Simulation summary

Task: estimate the r²SCAN+rVV10 result for GdBrF (space group R3m).
Answer: ρ_calc 6.44 g cm⁻³ and E_coh per atom 4.96 eV/atom

Task: estimate the r²SCAN result for CaV2O6 (space group Cm, no. 8) (spin polarization neglected).
Answer: ρ_calc 3.21 g cm⁻³ and E_coh per atom 5.92 eV/atom

Task: estimate the r²SCAN result for Rh3Sn (space group P63/mmc, no. 194).
Answer: bulk modulus B_0 223 GPa

Task: estimate the r²SCAN result for TlScMo2O8 (space group P-3m1, no. 164).
Answer: ρ_calc 4.35 g cm⁻³, signed distance to the hull of all other phases (positive above) 7 meV/atom and E_coh per atom 5.73 eV/atom

Task: estimate the r²SCAN+rVV10 result for InMo3Te3 (space group P63/m, no. 176).
Answer: formation energy from the elements -0.28 eV/atom

Task: estimate the HSE06 with spin-orbit coupling result for Li2MgSnS4 (space group P4122, no. 91).
Answer: theoretical energy band gap 2.29 eV

Experiment gives LaI2 (I4/mmm) a volume of 35.81 Å³/atom (diffraction).
Task: estimate the r²SCAN+rVV10 result for LaI2 (space group P-3m1, no. 164).
Answer: volume 39.9 Å^3/atom

Q: What does r²SCAN+rVV10 give for Ta3As2O10F (space group C2, no. 5)?
A: The bulk modulus B_0 is 61 GPa.

Task: estimate the r²SCAN+rVV10 result for Mg2BeN2 (space group I4/mmm, no. 139).
Answer: ρ_calc 2.03 g cm⁻³ and E_coh per atom 4.41 eV/atom

Task: estimate the PBE result for MnFeB2 (space group Pmc21).
Answer: formation energy from the elements -0.44 eV/atom

Q: What does PBE give for Cs2NiPdF6 (space group Fm-3m)?
A: The largest atom-resolved magnetic moment is 1.43 μ_B and the magnetization is 0.00 T.

Q: What does PBE give for AuO(IO3) (space group Cc, no. 9)?
A: The ρ_calc is 5.18 g cm⁻³, the signed distance to the hull of all other phases (positive above) is 74 meV/atom and the E_coh per atom is 2.92 eV/atom.